Simulation summary

With PET-OMat-S (machine-learned potential), we obtain for ordered CdSnP1.5Sb0.5 (C2) (+3% biaxial strain in the (010) plane) (remark: without LO-TO splitting) a maximum zone-center phonon frequency (no LO-TO splitting) of 291 1/cm.
With r²SCAN, we obtain for Rb2MgH4 (I4/mmm) (on the lattice of Cs2MgH4) (remark: without LO-TO splitting) a maximum zone-center phonon frequency (no LO-TO splitting) of 962 1/cm.
With r²SCAN, we obtain for cubic perovskite CsMgCl3 (at 2 GPa) (remark: without LO-TO splitting) a maximum zone-center phonon frequency (no LO-TO splitting) of 271 1/cm.
With HSE06, we obtain for NbCo2Cu (Fm-3m) (+1.5% biaxial strain in the (001) plane, other dimensions held) (remark: without LO-TO splitting) a maximum zone-center phonon frequency (no LO-TO splitting) of 241 1/cm.
Calculations on AgAlTe2 (I-42d) (at 2 GPa) with PBEsol (remark: without LO-TO splitting) yield a maximum zone-center phonon frequency (no LO-TO splitting) of 326 1/cm.
Calculations on Ra2LaMoO6 (Fm-3m) (-1.5% biaxial strain in the (001) plane) with PBEsol (remark: without LO-TO splitting) yield a maximum zone-center phonon frequency (no LO-TO splitting) of 780 1/cm.
Calculations on In2BiSbTe4 (P2/m) with r²SCAN (remark: without LO-TO splitting) yield a maximum zone-center phonon frequency (no LO-TO splitting) of 115 1/cm.
With MACE-MPA-0 (machine-learned potential), we obtain for Ca3Ag2Al (P4/mmm) (remark: without LO-TO splitting) a maximum zone-center phonon frequency (no LO-TO splitting) of 198 1/cm.
Calculations on MgZn2S3 (P63mc) with PBEsol (remark: without LO-TO splitting) yield a maximum zone-center phonon frequency (no LO-TO splitting) of 410 1/cm.
Calculations on In2PbCl6 (R3) (on the lattice of In2PbBr6) with PBEsol (remark: without LO-TO splitting) yield a maximum zone-center phonon frequency (no LO-TO splitting) of 253 1/cm.
Calculations on SrMgAuSi2 (I-4m2) with HSE06 (remark: without LO-TO splitting) yield a maximum zone-center phonon frequency (no LO-TO splitting) of 417 1/cm.
With PBEsol, we obtain for Zr2PdAg3In2 (P-4m2) (remark: without LO-TO splitting) a maximum zone-center phonon frequency (no LO-TO splitting) of 197 1/cm.
With HSE06, we obtain for Mg3Pt3Ge (R-3m) (remark: without LO-TO splitting) a maximum zone-center phonon frequency (no LO-TO splitting) of 349 1/cm.
With r²SCAN, we obtain for Gd2O2S (P-3m1) (on the lattice of Er2O2S) (remark: without LO-TO splitting) a maximum zone-center phonon frequency (no LO-TO splitting) of 469 1/cm.
With PBEsol, we obtain for HfSeH2 (R3m) (-2.25% biaxial strain in the (0001) plane) (remark: without LO-TO splitting) a maximum zone-center phonon frequency (no LO-TO splitting) of 1489 1/cm.
With PBEsol, we obtain for CdGa4P4Se (R3m) (+1% uniaxial strain along [0001], other dimensions held) (remark: without LO-TO splitting) a maximum zone-center phonon frequency (no LO-TO splitting) of 362 1/cm.
With PBEsol, we obtain for TiMo5 (Cmmm) (remark: without LO-TO splitting) a maximum zone-center phonon frequency (no LO-TO splitting) of 307 1/cm.
In the lab, unstrained AgNCO (P21/m) shows a highest zone-centre phonon of 2152 cm⁻¹ (powder, FT-IR absorption). Calculations on AgNCO (P21/m) (+1% biaxial strain in the (001) plane) with r2SCAN+D3(BJ) (remark: without LO-TO splitting) yield a maximum zone-center phonon frequency (no LO-TO splitting) of 2241 1/cm.
Calculations on TiTa2C3 (Immm) (on the lattice of HfTa2C3) with HSE06 (remark: without LO-TO splitting) yield a maximum zone-center phonon frequency (no LO-TO splitting) of 633 1/cm.
Calculations on WB2 (R-3m) with HSE06 (remark: without LO-TO splitting) yield a maximum zone-center phonon frequency (no LO-TO splitting) of 929 1/cm.
In the lab, unstrained LiNbO3 (R-3) shows a highest zone-centre phonon of 738 cm⁻¹ (powder, Raman scattering). Calculations on ilmenite LiNbO3 (+1% biaxial strain in the (11-20) plane) with r²SCAN (remark: without LO-TO splitting) yield a maximum zone-center phonon frequency (no LO-TO splitting) of 788 1/cm.
With rVV10, we obtain for GeSb2S4 (R-3m) (-1% biaxial strain in the (0001) plane) (remark: without LO-TO splitting) a maximum zone-center phonon frequency (no LO-TO splitting) of 278 1/cm.
Calculations on Ga3Al4P3As4 (R3m) with r²SCAN (remark: without LO-TO splitting) yield a maximum zone-center phonon frequency (no LO-TO splitting) of 450 1/cm.
Calculations on InAlO3 (R32) with PBEsol (remark: without LO-TO splitting) yield a maximum zone-center phonon frequency (no LO-TO splitting) of 667 1/cm.
With PBEsol, we obtain for Ir2NiAg2 (R-3m) (remark: without LO-TO splitting) a maximum zone-center phonon frequency (no LO-TO splitting) of 238 1/cm.
Calculations on ZrSe2 (R3m) with vdW-DF2 (remark: without LO-TO splitting) yield a maximum zone-center phonon frequency (no LO-TO splitting) of 219 1/cm.
In experiments on BaCO3 (Pnma), the highest zone-centre phonon is 1520 cm⁻¹ (unpolarised Raman). Calculations on monoclinic BaCO3 (P21/m) with PBEsol (remark: without LO-TO splitting) yield a maximum zone-center phonon frequency (no LO-TO splitting) of 1428 1/cm.
Calculations on Zr2Ta2SiGe (Imma) with HSE06 (remark: without LO-TO splitting) yield a maximum zone-center phonon frequency (no LO-TO splitting) of 352 1/cm.
With PBEsol, we obtain for LiSr2LaSe4 (P2/m) (remark: without LO-TO splitting) a maximum zone-center phonon frequency (no LO-TO splitting) of 205 1/cm.
Calculations on ScNbMoGa (P4mm) (-0.5% biaxial strain in the (110) plane) with r²SCAN (remark: without LO-TO splitting) yield a maximum zone-center phonon frequency (no LO-TO splitting) of 274 1/cm.
With SOGGA, we obtain for ordered In0.25Ga0.5Al0.25As (Pmm2) (remark: without LO-TO splitting) a maximum zone-center phonon frequency (no LO-TO splitting) of 367 1/cm.
With optB88-vdW, we obtain for TaWS2Se2 (P3m1) (remark: without LO-TO splitting) a maximum zone-center phonon frequency (no LO-TO splitting) of 392 1/cm.